Q: What does HISS give for a two-dimensional (2D) nanosheet of YPSe4 [P-1, no. 2] (1 ML)?
A: The theoretical bandgap energy is 2.79 eV.

Task: estimate the HSE12s result for the (110) surface of Ba5Zn4Ga [P4/mmm] (5.6 Å film).
Answer: theoretical bandgap energy 0.00 eV

Task: estimate the DD-RSH-CAM result for CuBiSrS3 [Cmcm, no. 63].
Answer: theoretical bandgap energy 2.40 eV

Q: What does PBEsol+DMFT give for the Zn2PdNb(110) surface [P4/mmm, no. 123] (thickness t = 4.1 Å)?
A: The theoretical bandgap energy is 0.00 eV.

Q: What does DFT-HSE06 give for a thin (10-11)-oriented layer of SnFe3Ge (~8 Å thick, indexed on the ordered crystal's axes, outermost Fe replaced by Co)?
A: The theoretical bandgap energy is 0.00 eV.

Task: estimate the DFT-PBEsol result for Nb11Ta [Immm, no. 71].
Answer: theoretical bandgap energy 0.00 eV

Task: estimate the r2SCAN+D3(BJ)-ATM result for ZrAs [Fm-3m].
Answer: theoretical bandgap energy 0.00 eV
In experiments on ZrAs (P63/mmc), the band gap is 0 eV (metallic, no gap).

Q: What does r2SCAN-L give for the (100) surface of IrAlO4 [Cmmm] (9.3 Å film)?
A: The theoretical bandgap energy is 0.00 eV.

Q: What does DFT-HSE06 give for the MnK2Cl4Br2(101) surface [I4/mmm, no. 139] (thickness t = 11.3 Å)?
A: The theoretical bandgap energy is 1.58 eV.

Task: estimate the DFT-HSE06 result for the (010) surface of MgF2 [Pbcn] (11.1 Å film).
Answer: theoretical bandgap energy 8.63 eV
Experiment gives bulk MgF2 (P42/mnm) a band gap of 12.2 eV.

Q: What does DFT-HSE06 give for the Sc3SiN(100) surface [P4/mbm, no. 127] (thickness t = 9.1 Å)?
A: The theoretical bandgap energy is 0.00 eV.

Task: estimate the PBEsol+DMFT result for Cu2Nb [P63/mmc, no. 194].
Answer: theoretical bandgap energy 0.00 eV